[MACE-MPA-0+D3(BJ) (machine-learned potential)] In2SnS (space group I-42d): bulk modulus = 50 GPa
[PBEsol] TaNbRu2Cu4 (space group Pmm2): electronic density of states near the Fermi level (within about 0.2 eV) = 0.670 states/eV per atom
[PET-OMat-S (machine-learned potential)] Mn2Co4AlGe (space group R-3m): G_Hill = 103.9 GPa, modulus of elasticity (Hill average) = 268.4 GPa, elastic stiffness constant C11 = 377.4 GPa, elastic stiffness constant C12 = 146.6 GPa, elastic stiffness constant C13 = 120.7 GPa, elastic stiffness constant C33 = 404.5 GPa
[LAK] SrMg2Cu (space group Cmcm) (remark: doubtful: it includes the strain energy of another functional's geometry): heat of formation = -0.09 eV per atom
[PET-OMAD-S (machine-learned potential)] K8AgAuBr6 (space group Immm): lowest optical-branch frequency at the BZ center (negative for an imaginary mode) = 27.40 1/cm
[PBEsol+D3] CdClI (space group P-1), Cm-type order, 58% pairs of dissimilar atoms: atomic volume = 28.7 Å³/atom
[MGGAC] CsCuC2 (space group P4/mmm), using the RbCuC2 cell parameters: conduction-band effective mass = 0.44 m_e
[r2SCAN+D3(BJ)] C8H12S4 (space group P-1): reciprocal of the direction-averaged inverse hole effective mass = 2.010 m_e
[MS2] Ag5Pd3Al (space group Imm2), (010)-plane biaxial strain: +2.4%: theoretical VBM–CBM gap = 0.00 eV
[PBEsol] Ti2W2CoPt3Si8 (space group C2/m), P = 4 GPa: a-axis lattice constant = 9.463 angstrom, lattice constant b = 6.682 angstrom, c-axis length = 8.418 angstrom, calculated density = 10.00 g cm⁻³, average nearest-neighbor distance = 2.413 angstrom, minimum distance from Pt to its nearest neighbors = 2.434 angstrom
[r2SCAN+D3(BJ)] ordered Hf0.8Zr0.2S2 (space group C2/m): atomic volume = 22.3 Å³/atom
[HSE06] Pb2MgSi2O7 (space group P-421m), using the Ca2MgSi2O7 cell parameters: theoretical Eg^dir = 3.785 eV
[optB88-vdW] Ag4Sn (space group C2/m), (100)-plane biaxial strain: +2.4%: electronic density of states near the Fermi level (within about 0.2 eV) = 0.265 states/eV per atom
[HSEsol+SOC] NbRu5RhAl5 (space group I-4m2): theoretical VBM–CBM gap = 0.00 eV
[HSE06] Mn6NiBi2 (space group P-62m), -3% (10-10) biaxial strain, out-of-plane dimension fixed: net spin moment = 0.05 μB per atom
[mBJ] CdMnTe2 (space group Cm): largest local spin magnetic moment μ_spin = 4.208 μ_B
[HSE06+D3] krypton (Kr) (space group P63/mmc) (remark: doubtful: two programs disagree under rev-vdW-DF2): atomic volume = 55.6 Å³/atom
[PBEsol] Mg4TiAg5 (space group P4/mmm): atomic volume = 17.4 Å³/atom
[PBEsol] Zn2SnPbW2O12 (space group P-3): conduction-band effective mass = 0.97 m_e
[r2SCAN] C9H7P3 (space group P-1) (remark: doubtful: it includes the strain energy of another functional's geometry): heat of formation = 0.23 eV per atom
[WC] Pt2Al3 (space group P-3m1), uniaxial strain ε = +2.4% along [0001]: electronic density of states near the Fermi level (within about 0.2 eV) = 0.171 states/eV per atom
[WC] silver(I) arsenate (Ag3AsO4) (space group C2/c) (remark: doubtful: it includes the strain energy of another functional's geometry): heat of formation = -0.55 eV per atom [measured: Ag3AsO4 (P-43n): formation enthalpy = -634 kJ/mol (at 298 K)]
[PET-OMat-S (machine-learned potential)] SrNiGe2 (space group Cmcm), (010)-plane biaxial strain: +2.4%: atomic volume = 20.7 Å³/atom
[HSE06] Sr3Zn (space group P4/mmm): theoretical VBM–CBM gap = 0.00 eV